Computed values

## tetragonal NbSi4C5 (I-4m2)
GFN1-xTB (tight binding) results
remark: without LO-TO splitting
ω_max(Γ): 755 1/cm

## monoclinic ordered SnSe1.5S0.5 (Cm)
SevenNet-l3i5+D3(BJ) (machine-learned potential) results
lowest zone-center optical phonon frequency (negative if imaginary): 54.72 1/cm

## trigonal AgInPCl (P3m1), +4.5% biaxial strain in the (10-10) plane
LAK results
calculated minimum direct band gap: 1.364 eV

## monoclinic sodium titanium vanadium oxide (Na2Ti3VO9) (C2/m)
PBE+U results
length of lattice vector a: 17.24 Å
b: 3.763 Å
cell parameter along the c axis: 12.13 Å
lattice angle β of the conventional cell: 106.2 degrees

## trigonal zirconium niobium vanadium nitride (ZrNb4VN6) (P3m1)
DFT (LDA) results
near-Fermi-level density of states (DOS, window half-width ≈ 0.4 eV): 0.540 states/eV per atom

## monoclinic ordered Ga0.25Al0.75As0.25Sb0.75 (Cm), +1% biaxial strain in the (100) plane
DFT (LDA) results
mh* (harmonic average over directions): 0.118 m₀
energy relative to the unstrained structure: 2.165 meV atom⁻¹
average in-plane stress (tensile positive): 1.252 GPa

## trigonal indium gallium nitride (In5GaN6) (P3m1), -1% uniaxial strain along [11-20]
GFN1-xTB (tight binding) results
atomic volume: 16.5 Å3/atom

## orthorhombic indium gallium aluminum phosphide (InGaAlP3) (Imm2)
PBE0 results
calculated band gap: 2.88 eV

## tetragonal ordered SnSe0.5S0.5 (P4/mmm)
PET-OMat-S (machine-learned potential) results
formation enthalpy: -0.42 eV/atom

## tetragonal BaMnPSb (I4/mmm)
revPBE results
remark: doubtful
near-Fermi-level density of states (DOS, window half-width ≈ 0.2 eV): 0.355 states/eV per atom

## orthorhombic ordered Ta0.75Nb0.25Ge (Pmmm)
revTPSS results
remark: doubtful: it includes the strain energy of another functional's geometry
formation enthalpy: 0.00 eV/atom

## rhombohedral Zr6CN3 (R3), -3% biaxial strain in the (0001) plane
PET-MAD-S 1.6 (machine-learned potential) results
energy relative to the unstrained structure: 30.92 meV atom⁻¹
average in-plane stress (tensile positive): -11.73 GPa

## trigonal B2AlAs3 (P3m1)
MACE-MPA-0 (machine-learned potential) results
formation enthalpy: 0.02 eV/atom

## α-bismuth triborate
PET-MAD-S 1.6 (machine-learned potential) results
remark: doubtful: it relaxed to a cell whose proportions differ from the given one's by over 8%
atomic volume: 11.3 Å3/atom
experiment: volume 11.13 Å³/atom (diffraction)

## gallium antimonide
DFT-PBE results
shear modulus (VRH average): 28.46 GPa
Young's modulus E in the Hill approximation: 70.74 GPa
second-order elastic constant C11: 72.85 GPa
second-order elastic constant C12: 32.26 GPa
second-order elastic constant C44: 35.71 GPa
VRH Poisson's ratio: 0.242
experiment: shear modulus 34.2 GPa (isotropic average of measured elastic constants), Young's modulus 76 GPa (sphalerite), C11 88.42 GPa (zincblende, 298 K), C12 40.4 GPa (ZnS type, single crystal, adiabatic), C44 43.3 GPa (single crystal, 298 K, adiabatic), Poisson's ratio 0.248 (isotropic average of measured elastic constants)

## rock-salt ZrN (Fm-3m), at 10 GPa
DFT (LDA) results
atomic volume: 11.2 Å3/atom
experiment: ZrN (Fm-3m) at ambient pressure: volume 11.99 Å³/atom (diffraction)

## cubic Y-Zr-Pt compound YZrPt4 (F-43m)
PET-OMat-S (machine-learned potential) results
lowest zone-center optical phonon frequency (negative if imaginary): -46.12 1/cm

## orthorhombic Pd-Au-Sn compound PdAuSn8 (C222)
MACE-MPA-0 (machine-learned potential) results
lowest zone-center optical phonon frequency (negative if imaginary): 27.55 1/cm

## hexagonal Sc-Hf-Al compound Sc2Hf2Al3 (P6/mmm)
DFT-PBEsol results
atomic volume: 19.2 Å3/atom

## orthorhombic Pb2SnSe2Te (Imm2)
PET-OMat-S (machine-learned potential) results
atomic volume: 31.2 Å3/atom

## rhombohedral molybdenum titanium nitride (MoTiN2) (R3m)
WC results
near-Fermi-level density of states (DOS, window half-width ≈ 0.2 eV): 0.545 states/eV per atom
average electron speed at the Fermi level: 2.398 10⁵ m/s

## monoclinic scandium indium gallium nitride (Sc3InGa2N6) (C2/m), C2/m order with 40% unlike pairs
DFT-HSE06 results
calculated band gap: 2.83 eV

## Na3As-type sodium antimonide
SevenNet-l3i5 (machine-learned potential) results
atomic volume: 29.9 Å3/atom
experiment: volume 29.48 Å³/atom (diffraction)

## Sn4S7Se (R3m), +2% uniaxial strain along [0001]
DFT-PBE results
length of lattice vector a: 7.507 Å
cell parameter along the c axis: 18.59 Å
D_calc: 4.272 g/cm³
mean NN distance: 2.619 Å
minimum first-shell distance around S: 2.605 Å
maximum distance from S to its first-shell neighbors: 2.622 Å

## hexagonal scandium titanium indium carbide (ScTiInC) (P-6m2)
DFT-PBE results
near-Fermi-level density of states (DOS, window half-width ≈ 0.2 eV): 0.618 states/eV per atom

## CrB-type zirconium monosilicide, -1.5% biaxial strain in the (010) plane
DFT (LDA) results
near-Fermi-level density of states (DOS, window half-width ≈ 0.2 eV): 0.259 states/eV per atom
energy relative to the unstrained structure: 8.858 meV atom⁻¹
average in-plane stress (tensile positive): -5.851 GPa

## monoclinic Ta2NbSbO10 (Pm), +2% uniaxial strain along [100]
PET-OMAD-S (machine-learned potential) results
energy relative to the unstrained structure: 6.229 meV atom⁻¹
uniaxial normal stress (compression negative): 6.423 GPa

## CuPt-ordered In0.5Ga0.5As
PET-MAD-S 1.6+D3(BJ) (machine-learned potential) results
atomic volume: 25.3 Å3/atom

## VW3S8 (Pmm2), at 8 GPa
r2SCAN+D3(BJ) results
atomic volume: 15.9 Å3/atom

## ZrGe5N8 (R-3m)
DFT-PBEsol results
me*: 0.18 m₀

## YSc2Al3N6 (C2/m)
DFT (LDA) results
me*: 0.35 m₀

## In8WSSe6 (P3m1)
DFT-r2SCAN results
remark: doubtful: it includes the strain energy of another functional's geometry
formation enthalpy: -0.33 eV/atom